{"formula": "α-quartz silicon dioxide", "sg": "P3_221, #154", "experiment": "volume = 12.58 Å³/atom (298 K, diffraction)", "xc": "PBEsol", "average volume per atom [Å³ per atom]": 13}
{"formula": "HfTa2NbN4", "sg": "Cmmm", "case": "at 4.5 GPa", "xc": "PBE", "average volume per atom [Å³ per atom]": 11}